Simulation summary

| formula | symmetry | case | method | calculated band gap [eV] | experimental value |
|---|---|---|---|---|---|
| Sc2S(110) surface | P4/nmm | 10.2 Å film | DFT-HSE06 | 0.00 | - |
| MgCd5S2Se4 | Cm | - | PBE0 | 2.46 | - |
| NbN | I41md | (110) surface, 5.1 Å film | LAK | 0.29 | bulk NbN (δ, cubic, Fm-3m): band gap = 0 eV (a metal, no gap) |
| FeSi-type PdAl | - | - | DFT-HSE06 | 0.00 | - |
| Cd3Hg4STe6 | Cm | - | DFT-HSE06 | 0.56 | - |
| ZrSe2 | R-3m | sheet, 1 layer | HSE06+D3 | 1.20 | ZrSe2 (P-3m1): band gap = 1.1 eV (film, doped, 1 layer, 300 K, ARPES) |
| SbSeCl | R-3m | 2D sheet, 2 layers | PBEsol+D3(BJ) | 1.15 | - |
| Mg2Ga2Al3(100) surface | C2/m | 9.4 Å film | DFT (LDA) | 0.00 | - |
| Cs2ThI6(0001) surface | P-3m1 | 6.8 Å film | DFT-HSE06 | 4.27 | - |
| Rb2HgGeSe4(100) surface | I-4 | 15.5 Å film | N12-SX | 2.20 | - |
| Y2CuAl3(010) surface | Cm | 6.6 Å film | DFT-HSE06 | 0.00 | - |
| scheelite-type yttrium orthovanadate(101) surface | - | 9.1 Å film | N12 | 3.03 | bulk YVO4 (I41/amd): band gap = 3.7 eV (phosphor host, Eu activated) |